Calculated properties

ThSn2O4 [I4/mmm, tetragonal] | r²SCAN | calculated band gap Eg 1.64 eV
Ba2BiVO6 [Cmc21] | r²SCANh | calculated band gap Eg 3.95 eV
BiSc4IrSb4I30 [P1, triclinic] | r²SCAN+rVV10 | calculated band gap Eg 1.93 eV
NdZnSbO [P4/nmm, tetragonal] | HSEsol (remark: 4f levels left out) | calculated band gap Eg 0.80 eV
CoGa2Al2 [P4mm, tetragonal] | r²SCAN | calculated band gap Eg 0.00 eV
Ba7PbCu4Ir4O24 [P2, monoclinic] | r²SCAN+U | calculated band gap Eg 0.40 eV
PrScS3 [Pnma] | r²SCAN+rVV10 (remark: 4f levels left out) | calculated band gap Eg 2.17 eV
Li2GaBS4 [Pc, monoclinic] | HSE06 | calculated band gap Eg 4.38 eV
CsNi3Ge3Si [R-3m, rhombohedral], spin-unpolarized | r²SCAN+rVV10 | calculated band gap Eg 0.00 eV
LaAl3Te6 [P4/ncc, tetragonal] | HSE06 | calculated band gap Eg 1.94 eV
GaAl3Ge4As4O24 [Pmm2] | DD-r²SCANH with spin-orbit coupling | calculated band gap Eg 5.10 eV
SrLa12Sn2TcO24 [P-1, triclinic] | r²SCAN | calculated band gap Eg 1.03 eV
BaHfN2 [P4/nmm, tetragonal] | r²SCAN | calculated band gap Eg 1.64 eV [observed: band gap 2.17 eV (polycrystal, optical absorption edge)]
ScAlSe3 [Pnma, orthorhombic] | HSE06 | calculated band gap Eg 2.65 eV
Zn2PtO4 [P4122] | HSE06 | calculated band gap Eg 3.54 eV
TlAgF2 [R-3m] | HSE06 | calculated band gap Eg 2.49 eV
KCaLaF6 [Cmcm, orthorhombic] | r²SCAN | calculated band gap Eg 7.35 eV
ZnGe2O5 [Cmcm, orthorhombic] | HSE06 | calculated band gap Eg 3.47 eV
Mg2As2O7 [P21/c] | HSE06 | calculated band gap Eg 5.38 eV
Cu2GaAlO4 [C2/m, monoclinic] | HSE06 | calculated band gap Eg 2.94 eV [observed: CuAl0.5Ga0.5O2 (alloy, R-3m): band gap 2.84 eV (optical absorption)]
silver chromium diselenide (AgCrSe2) [R3m, rhombohedral] | HSE06 | calculated band gap Eg 1.24 eV [observed: band gap 0.5 eV (ordered layered phase, single crystal, optical conductivity from reflectivity)]
Sr10Nb6O25 [P-6, hexagonal] | HSE06 | calculated band gap Eg 3.51 eV
Sr10As2Se7 [P-1, triclinic] | HSE06 | calculated band gap Eg 1.92 eV
chalcopyrite cadmium silicon arsenide [I-42d, tetragonal] | HSE06+D3 | calculated band gap Eg 1.69 eV [observed: band gap 1.6 eV]
Ba2Zn(BO3)2 [C2/m, monoclinic] | HSE06 | calculated band gap Eg 5.70 eV
PbZn11Te8Se4 [P1] | HSE06 | calculated band gap Eg 1.64 eV
Li7Ag32InF40 [P-4] | HSE06 | calculated band gap Eg 0.00 eV
Th3HfO8 [P21/c] | HSE06 | calculated band gap Eg 6.10 eV
MnFe2NiAl4 [R-3m, rhombohedral] | r²SCAN | calculated band gap Eg 0.00 eV
Nd2Rh2Al [Fdd2, orthorhombic] | r²SCAN (remark: 4f levels left out) | calculated band gap Eg 0.00 eV
In3TaO7 [P-1, triclinic] | HSE06 | calculated band gap Eg 3.10 eV
Y2Po3 [R-3m, rhombohedral] | HSE06 | calculated band gap Eg 1.40 eV